We ran GGA-PBE on ferroelectric lithium metaniobate and found that its atomic volume is 10.9 Å³ per atom. When it is measured, the volume is 10.62 Å³/atom (300 K, diffraction). We ran r²SCAN on B2 ScCu and found that its atomic volume is 16.9 Å³ per atom. Experiment gives it a volume of 17.26 Å³/atom (diffraction). When GdTiMoN4 (Cmc21) is calculated with r²SCAN, the atomic volume is 11.3 Å³ per atom. When VI2 (Fd-3m) is calculated with r²SCAN, the atomic volume is 33.4 Å³ per atom. We ran PBE+U on LiFe₂F₇ (C2/c, no. 15) and found that its atomic volume is 14.2 Å³ per atom. When LiBeH3 (C2/c) is calculated with GGA-PBE, the atomic volume is 7.9 Å³ per atom. In experiments on LiBeH3 (Pnma), the volume is 6.30 Å³/atom (diffraction). When CaLaAsTe (P2₁/m, no. 11) is calculated with GGA-PBE, the atomic volume is 31.3 Å³ per atom. We ran r²SCAN on V3Cr2B12 (P6/mmm) and found that its atomic volume is 7.9 Å³ per atom. When MnPdO₃ (Fddd, no. 70) is calculated with r2SCAN+U, the atomic volume is 11.7 Å³ per atom. We ran GGA-PBE on La2NCl3 (Ibam) and found that its atomic volume is 25.1 Å³ per atom. When U₂Al₃C₄ (P6₃/mmc, no. 194) is calculated with GGA-PBE, the atomic volume is 13.0 Å³ per atom. We ran r2SCAN+U on Cr2O3F (Pmc21) and found that its atomic volume is 10.7 Å³ per atom. We ran r²SCAN on trigonal dichromium trisulfide and found that its atomic volume is 17.3 Å³ per atom. When Mg₂NiFeO₄ (Cc, no. 9) is calculated with PBE+U, the atomic volume is 9.8 Å³ per atom. When Co₂Ga (P6₃/mmc, no. 194) is calculated with GGA-PBE, the atomic volume is 11.8 Å³ per atom. When NaTe (Pbam) is calculated with r2SCAN+rVV10, the atomic volume is 28.2 Å³ per atom. We ran HSE on K2AuBi (Cmcm) and found that its atomic volume is 36.3 Å³ per atom. We ran GGA-PBE on LiMgF₃ (R3c, no. 161) and found that its atomic volume is 10.4 Å³ per atom. When (SOCl₂)₂(Cl₂) (C2/m, no. 12) is calculated with r²SCAN, the atomic volume is 28.9 Å³ per atom. We ran r²SCAN on K₃InP₂ (Ibam, no. 72) and found that its atomic volume is 31.6 Å³ per atom. When TiNbCo₄Al₂ (R3̄m, no. 166) is calculated with r²SCAN, the atomic volume is 12.7 Å³ per atom. When BaSn₅ (P6/mmm, no. 191) is calculated with r²SCAN, the atomic volume is 30.4 Å³ per atom. We ran GGA-PBE on plumbous oxide (Cmcm, no. 63) and found that its atomic volume is 21.6 Å³ per atom. In experiments on PbO (P4/nmm), the volume is 19.68 Å³/atom (77 K, diffraction). When LiCuPtI₆ (C2, no. 5) is calculated with r2SCAN+rVV10, the atomic volume is 30.7 Å³ per atom.